NaCuHfSeS2 (Cmcm, no. 63)
functional: DFT-r2SCAN
density-of-states mass of the electrons: 1.36 mₑ
electron mass in the lightest direction: 0.26 mₑ
electron mass in the heaviest direction: 4.93 mₑ
electrons' distance to the next band at their edge: 0.13 eV
density-of-states mass of the holes: 1.67 mₑ
hole mass in the lightest direction: 0.24 mₑ

YTeSe (P4/nmm, no. 129)
functional: optB86b-vdW
volume: 26.0 Å³/atom

Li2TeCl6 (P-31m, no. 162)
functional: r2SCAN+rVV10
lowest optical vibration: 80 cm⁻¹
lowest polar vibration: 113 cm⁻¹
width of negative permittivity between 30 and 330 cm⁻¹: 6 cm⁻¹

Na4BN2(N3) (P2/m, no. 10)
functional: DFT-r2SCAN
volume: 13.3 Å³/atom

PaRu (Cmcm, no. 63)
functional: DFT-r2SCAN
density: 13.36 g/cm³
energy above competing phases: -192 meV/atom
cohesive energy: 6.96 eV/atom
states at Fermi level: 0.87 per eV per atom

K2S2O7 (C2/m)
functional: DFT-r2SCAN
calculated Kane energy of the transition across the least direct gap: 0.00 eV

SrGa2N2 (R-3m, no. 166)
functional: a calculation of effective masses (r2SCAN on HSE06's structure, without spin-orbit coupling)
mean hole mass in r2SCAN: 0.32 mₑ
density-of-states mass of the electrons: 0.18 mₑ
electron mass in the lightest direction: 0.13 mₑ
electron mass in the heaviest direction: 0.23 mₑ
electrons' distance to the next band at their edge: 1.79 eV
density-of-states mass of the holes: 0.55 mₑ

HCl (P213, no. 198)
functional: r2SCAN+rVV10
magnetic moment: 0.00 μB/atom

ordered In0.5Al0.5O (I-42d, no. 122)
functional: PET-MAD, harmonic (on a structure that the potential relaxed and DFT didn't)
lowest optical phonon at Γ (negative if imaginary) by a learned potential: -120 cm⁻¹
highest phonon at Γ without the LO shift by a learned potential: 850 cm⁻¹
lowest phonon among the waves that double the cell (negative if imaginary) by a learned potential: -113 cm⁻¹
most imaginary phonon (negative, or 0 if there is none) by a learned potential: -120 cm⁻¹
top of the phonon spectrum by a learned potential: 879 cm⁻¹

LiHf2N3 (Immm, no. 71)
functional: DFT-PBE
magnetic moment: 0.00 μB/atom

Cs2Cu2SnS4 (C2)
functional: DFT-r2SCAN
volume: 30.7 Å³/atom

Re3Ge3As4 (Im-3m, no. 229)
functional: DFT-r2SCAN
density: 10.56 g/cm³
energy above competing phases: 90 meV/atom
cohesive energy: 4.57 eV/atom
states at Fermi level: 0.31 per eV per atom

Li2Si5O11 (C2, no. 5)
functional: r2SCAN+rVV10
volume: 13.5 Å³/atom

ZnBeP2Se6 (R3, no. 146)
functional: r2SCAN+rVV10
density-of-states mass of the electrons: 0.40 mₑ
electron mass in the lightest direction: 0.21 mₑ
electron mass in the heaviest direction: 1.72 mₑ
electrons' distance to the next band at their edge: 0.76 eV
density-of-states mass of the holes: 3.77 mₑ
hole mass in the lightest direction: 0.59 mₑ

scheelite-type YVO4 (I41/a, no. 88)
functional: r2SCAN+rVV10
density: 4.83 g/cm³
energy above competing phases: 8 meV/atom
cohesive energy: 6.77 eV/atom
experiment: YVO4 (I41/amd): density = 4.22 g/cm³ (298 K)

SmBi(AsO4)2 (I-4, no. 82)
functional: DFT-HSE06
remark: 4f levels left out
calculated least direct gap: 5.44 eV

KCu4Se3 (P4/mmm)
functional: DFT-r2SCAN
resistivity at 300 K: 84.5 μΩ cm
experiment: resistivity = 180 μΩ cm (single crystal, 300 K, dc four-probe)

MgNiF6 (R-3, no. 148)
functional: DFT-HSE06
calculated least direct gap: 4.17 eV

GeWO4 (P2/c)
functional: r2SCAN+D4
density: 6.46 g/cm³
energy above competing phases: 149 meV/atom

Mo2Si3As (P4mm)
functional: DFT-r2SCAN
formation energy: -0.28 eV/atom

Li5NdB16O28 (P1)
functional: r2SCAN, Reuss's bound at 300 K
Reuss bulk modulus at 300 K by r2SCAN: 45.5 GPa

NbS2Cl2 (C2/c), temperature: 300
functional: Boltzmann equation in r2SCAN+rVV10
mean lattice thermal conductivity at 300 K by the Boltzmann equation in r2SCAN: 6.33 W/(m K)
lattice thermal conductivity in its worst direction at 300 K by the Boltzmann equation in r2SCAN: 1.01 W/(m K)
ratio of the lattice thermal conductivity in r2SCAN with dispersion forces at 300 K in the best direction to that in the worst: 10.2
mean width of the phonons, as a share of their frequency, in r2SCAN with dispersion forces at 300 K: 0.9 %
share of the lattice thermal conductivity that is tunnelling between modes at 300 K by the Boltzmann equation in r2SCAN: 3 %

LiGeBr3 (P63, no. 173)
functional: r2SCAN+rVV10, for one domain at 0 K
size of the longitudinal piezoelectric coefficient d along c: 35.1 pC/N

Bi2Mn2Te5 (P-3m1)
functional: r2SCAN+rVV10
volume: 30.3 Å³/atom

TiNbB4 (P6/mmm, no. 191)
functional: DFT-r2SCAN
resistivity at 300 K of a square wire 8 nm wide in r2SCAN: 16.3 μΩ cm

Cs2ScInF6 (Fm-3m, no. 225)
functional: r2SCAN+rVV10
volume: 19.7 Å³/atom

ScThB2N2 (Amm2, no. 38)
functional: DFT-r2SCAN
volume: 12.0 Å³/atom

LiSCN (C2/m, no. 12)
functional: r2SCAN+rVV10
lowest optical vibration: 86 cm⁻¹
highest vibration at Γ, with the longitudinal shift: 2176 cm⁻¹
total width of the hyperbolic ranges: 253 cm⁻¹
lowest polar vibration: 295 cm⁻¹

SrCdO2 (P3121)
functional: DFT-r2SCAN
magnetic moment: 0.00 μB/atom

CaTiO3 (R3c, no. 161)
functional: DFT-r2SCAN
formation energy: -3.44 eV/atom
experiment: CaTiO3 (Pnma): formation enthalpy = -1661 kJ/mol, or -3.442 eV/atom (298 K, Kubaschewski's thermochemical tables)

GaPH2Br2 (Imm2, no. 44)
functional: DFT-r2SCAN
formation energy: -0.55 eV/atom

YScCCl2 (R3m)
functional: DFT-HSE06
calculated band gap: 1.68 eV